With DFT (PBEsol), we obtain for the (110) ordered RbBr$_{0.5}$I$_{0.5}$ surface (space group P4/mmm, tetragonal) (10.6-Å-thick slab) a calculated E$_{g}$ (direct) of 4.038 eV.
Calculations on the (100) ordered Sn$_{0.5}$Ge$_{0.5}$O$_{2}$ surface (space group Pmn2$_{1}$, orthorhombic) (4.6-Å-thick slab) with HSE06@PBE yield a calculated E$_{g}$ (direct) of 1.495 eV.
With PBE0@PBE, we obtain for a 2D form of AgSbBr$_{4}$ (space group P2/m, monoclinic) (3-layer stack) a calculated E$_{g}$ (direct) of 3.401 eV.
With DFT (PBE), we obtain for the (111) surface of diamond (C) (d$_{slab}$ = 18.6 Å, hydrogen termination) a calculated E$_{g}$ (direct) of 2.617 eV. As measured, bulk C (Fd-3m) has a smallest direct gap of 7.3 eV (ultraviolet reflectance with Kramers-Kronig analysis).
With HSE06@PBE, we obtain for the (11$\bar{2}$0) InAlPAs surface (space group P3m1, trigonal) (4.1-Å-thick slab) a calculated E$_{g}$ (direct) of 2.713 eV.
Calculations on the (11$\bar{2}$0) SnCdSeTe surface (space group R3m, rhombohedral) (6.5-Å-thick slab) with r2SCAN+SOC yield a calculated E$_{g}$ (direct) of 1.696 eV.
Calculations on In$_{3}$GaAlP$_{5}$ (space group R3m, rhombohedral) with HSE03 yield a calculated E$_{g}$ (direct) of 1.462 eV.
Calculations on the (110) surface of tiemannite (HgSe) (6.6-Å-thick slab) with HSE06+D3(BJ) yield a calculated E$_{g}$ (direct) of 1.390 eV. Measurements on bulk HgSe (F-43m) find a band gap of 0.0 eV (zero-gap material).
Calculations on zinc-blende Si$_{0.5}$Ge$_{0.5}$ (space group F$\bar{4}$3m, cubic) with DFT (PBE) yield a calculated E$_{g}$ (direct) of 1.365 eV.
Calculations on a sheet of SnSSe (space group P21/m) (2 layers) with DFT-LDA yield a calculated E$_{g}$ (direct) of 0.915 eV.
With MS2, we obtain for Sb$_{2}$AsClBr$_{2}$ (space group Pmn2$_{1}$, orthorhombic) (remark: doubtful: the gap is so narrow that the bands may be crossed or inverted) a calculated E$_{g}$ (direct) of 0.224 eV.
Calculations on the (110) surface of thortveitite-type Cd2As2O7 (space group C2/m) (5.5 Å film) with DFT (PBEsol) yield a calculated E$_{g}$ (direct) of 2.212 eV.
Calculations on the (11$\bar{2}$0) wurtzite CdS surface (space group P6$_{3}$mc, hexagonal) (4.1-Å-thick slab) with PBE0@PBE yield a calculated E$_{g}$ (direct) of 4.026 eV. Experiment gives bulk CdS (P63mc) a band gap of 2.4 eV (295 K).
With PBE0@PBE, we obtain for Ta$_{2}$O$_{5}$ (space group Cmmm, orthorhombic) a calculated E$_{g}$ (direct) of 5.168 eV. In experiments on Ta2O5 (Amm2), the band gap is 4.0 eV (powder, diffuse reflectance).
With non-SCC DFTB+LJ (tight binding), we obtain for a 2D form of BN (space group P$\bar{6}$m2, hexagonal) (3-layer stack) a calculated E$_{g}$ (direct) of 3.935 eV. Measurements on BN (hexagonal (layered), P63/mmc) find a smallest direct gap of 6.42 eV (film, 300 K, photocurrent excitation spectroscopy).
Calculations on the (010) H-LaBO$_{3}$ surface (7.7-Å-thick slab) with HSE06@PBE yield a calculated E$_{g}$ (direct) of 6.095 eV.